DFT results

We ran r²SCAN+rVV10 on YMg3Ni (space group P2_1/m, monoclinic) and found that its bulk modulus is 54 GPa.

When BaMgO2 (space group P3121) is calculated with r2SCAN, the bulk modulus is 86 GPa.

When CaMg6Zn2 (space group P4/mmm, tetragonal) is calculated with r2SCAN, the bulk modulus is 41 GPa.

When ScMoN2 (space group P6_3/mmc, hexagonal) is calculated with r2SCAN, the bulk modulus is 281 GPa.

We ran r2SCAN on Ni5IrGa2 (space group Pbam, orthorhombic) and found that its bulk modulus is 213 GPa.

When LaIn4 (space group Imma, orthorhombic) is calculated with r²SCAN+rVV10, the bulk modulus is 57 GPa.

We ran PBEsol on Ca2Rh3Sb (space group R-3m, rhombohedral) and found that its bulk modulus is 122 GPa.

We ran r2SCAN on Sc2BiO (space group P4/nmm, tetragonal) and found that its bulk modulus is 94 GPa.

When Cd2GeO4 (space group Pnma) is calculated with r2SCAN, the bulk modulus is 49 GPa.

We ran r2SCAN on RuIr2 (space group P-3m1, trigonal) and found that its bulk modulus is 365 GPa.

We ran r²SCAN+rVV10 on cochromite (CoCr2O4) and found that its bulk modulus is 206 GPa. As measured, CoCr2O4 (Fd-3m) has a bulk modulus of 209 GPa (powder, synchrotron XRD in diamond anvil cell).

We ran r²SCAN+rVV10 on α-Li3BN2 and found that its bulk modulus is 76 GPa.

We ran LDA on Ti3NbAl2C2 (space group P3m1) and found that its bulk modulus is 164 GPa.

We ran r2SCAN on La2CuO4 (space group Cmce) and found that its bulk modulus is 134 GPa. When it is measured, the bulk modulus is 114.5 GPa (polycrystal, 298 K, high-density powder samples).

We ran r2SCAN on ordered BaZr0.75Ti0.25O3 (space group P4/mmm, tetragonal) and found that its bulk modulus is 166 GPa.

When LiScSb (space group P4/nmm, tetragonal) is calculated with r²SCAN+rVV10, the bulk modulus is 59 GPa.